Calculated properties

PBE0@PBE predicts that monoclinic GeO8Si3 (P2/m) has a calculated width of the largest electronic gap close to E_F of 6.668 eV and a calculated occupied-unoccupied gap of 6.668 eV.
In the lab, Si0.70Ge0.30 (alloy, amorphous) shows an optical gap of 1.5 eV (film, hydrogenated (a-Si1-xGex:H)). HSE06@PBE gives monoclinic Ge3Si7 (Cm) a calculated width of the largest electronic gap close to E_F of 1.180 eV and a calculated occupied-unoccupied gap of 1.180 eV.
SCAN predicts that tetragonal silver perrhenate (AgReO4) (I41/a) has a calculated width of the largest electronic gap close to E_F of 2.347 eV and a calculated occupied-unoccupied gap of 2.347 eV.
PBE0@PBE predicts that gallium incorporated on the indium sublattice (next to 1 As and 3 P) in orthorhombic AsIn6P5 (C222) (1 of 12 replaced) has a calculated width of the largest electronic gap close to E_F of 1.758 eV and a calculated occupied-unoccupied gap of 1.758 eV.
As measured, undoped K2SiF6 (Fm-3m) has an optical gap of 9.6 eV (powder, 7.3 K, exciton peak in synchrotron VUV luminescence excitation spectrum). HSE06@PBE predicts that rubidium incorporated on the potassium sublattice in cubic potassium hexafluorosilicate (Fm-3m) (1 of 8 replaced) has a calculated width of the largest electronic gap close to E_F of 9.861 eV and a calculated occupied-unoccupied gap of 9.861 eV.
In experiments on undoped ZnO (hexagonal, P63mc), the band gap is 3.3 eV. AM05 gives nitrogen incorporated on the oxygen sublattice in rock-salt zinc oxide (1 of 16 replaced) (remark: doubtful: the moment doesn't fit the electron count, so bands are partly filled on this k-mesh) a calculated width of the largest electronic gap close to E_F of 0.588 eV and a calculated occupied-unoccupied gap of 0.000 eV.
GGA-PBE predicts that a neutral nickel vacancy (site 2 of 2) in orthorhombic Cs2Ni3Se4 (Fmmm) (36-site supercell) (remark: doubtful: the moment doesn't fit the electron count, so bands are partly filled on this k-mesh) has a calculated width of the largest electronic gap close to E_F of 0.376 eV and a calculated occupied-unoccupied gap of 0.000 eV.
In experiments on WMoS2Se2 (alloy, P63/mmc), the optical gap is 1.74 eV (nanostructure, UV-Vis absorbance). HSE gives a neutral Se vacancy (site 2 of 4) in WMoS2Se2 (P3m1) (36-atom cell) a calculated width of the largest electronic gap close to E_F of 0.946 eV and a calculated occupied-unoccupied gap of 0.946 eV.